HSE03 gives Ge₆TaTi₂ (space group C222) a volume per atom of 15.7 Å³ per atom. MACE-MPA-0 (machine-learned potential) gives GaNiV₆ (space group Pm3̄) a volume per atom of 13.1 Å³ per atom. SevenNet-l3i5 (machine-learned potential) gives Sr3SeTe2 (space group Immm) a volume per atom of 35.8 Å³ per atom. DFT-PBEsol gives Co₂Cu₄Ni₅ (space group Cm) a volume per atom of 10.7 Å³ per atom. DFT-HSE06 predicts that Cs2CaF4 (space group I4/mmm) has a volume per atom of 21.9 Å³ per atom. r2SCAN+D3(BJ) gives HfPtS₆Sn (space group Cm) a volume per atom of 21.3 Å³ per atom. mBEEF predicts that NaMg2InSe4 (space group Ama2) has a volume per atom of 28.2 Å³ per atom. DFT-PBEsol gives Cd2Hg4SeS5 (space group P1) a volume per atom of 25.8 Å³ per atom. DFT-PBEsol predicts that Al₃AuRu₂ (space group P4/mmm) has a volume per atom of 13.9 Å³ per atom. Measurements on MoO2 (P21/c) find a volume of 10.96 Å³/atom (diffraction). DFT-r2SCAN predicts that MoO₂ (space group Fm3̄m) has a volume per atom of 9.9 Å³ per atom. When BeN2Si (Pna21) is measured, the volume is 8.36 Å³/atom (diffraction). DFT-r2SCAN gives chalcopyrite BeN₂Si a volume per atom of 8.3 Å³ per atom. DFT-r2SCAN predicts that ScPd5Ge2 (space group Immm) has a volume per atom of 16.5 Å³ per atom. SevenNet-l3i5 (machine-learned potential) gives Co₄Ge₆Mg (space group I4̄2m) a volume per atom of 15.1 Å³ per atom. HSEsol gives F₈PdPt (space group Imm2) a volume per atom of 12.6 Å³ per atom. DFT-r2SCAN predicts that Br₂INa (space group P6₃/mmc) has a volume per atom of 37.2 Å³ per atom. DFT-r2SCAN gives WRh8 (space group I4/mmm) a volume per atom of 13.9 Å³ per atom. r2SCAN+rVV10 predicts that Ge₂LaNi₂Zr (space group P3̄m1) has a volume per atom of 18.2 Å³ per atom. PET-OMat-S+D3(BJ) (machine-learned potential) predicts that Mg₂STe₄Zn₃ (space group R3m) has a volume per atom of 27.8 Å³ per atom. r2SCAN+rVV10 predicts that Al₂As₂InN (space group P3m1) has a volume per atom of 20.0 Å³ per atom. CHGNet 0.3.0+D3(BJ) (machine-learned potential) predicts that Lu₂NbO₈V (space group C2) has a volume per atom of 11.7 Å³ per atom. PBEsol0 predicts that MgCd3S4 (space group P-43m) has a volume per atom of 24.0 Å³ per atom. DFT-PBEsol gives AsOsZr (space group P6̄2m) a volume per atom of 16.2 Å³ per atom. HSE03 predicts that Li₅Y₃ (space group Amm2) (remark: doubtful) has a volume per atom of 25.5 Å³ per atom. DFT-HSE06 gives Ag₂Br₂Cl₃Cs₃ (space group I4/mmm) a volume per atom of 38.0 Å³ per atom. As measured, Ir3W (P63/mmc) has a volume of 14.35 Å³/atom (diffraction). MACE-MPA-0 (machine-learned potential) gives D019 Ir₃W (space group P6₃/mmc) a volume per atom of 14.7 Å³ per atom. DFT-HSE06 predicts that Hf₃S (space group I4̄) has a volume per atom of 18.9 Å³ per atom. MACE-MPA-0 (machine-learned potential) gives Ba₃O₄Sr (space group Cmmm) a volume per atom of 20.8 Å³ per atom. DFT-PBEsol predicts that NbO₄Sc (space group C2/c) has a volume per atom of 10.8 Å³ per atom. Measurements on Pd3Ti (Pm-3m) find a volume of 13.94 Å³/atom (diffraction). DFT-r2SCAN gives Pd₃Ti (space group I4/mmm) a volume per atom of 14.8 Å³ per atom. DFT-r2SCAN predicts that Cr4AlTe8 (space group F-43m) has a volume per atom of 27.9 Å³ per atom. DFT-HSE06 predicts that BaBiFS₂ (space group P4/nmm) has a volume per atom of 24.8 Å³ per atom. PET-OMat-S (machine-learned potential) gives BNi₂Pd (space group Cmcm) a volume per atom of 10.5 Å³ per atom.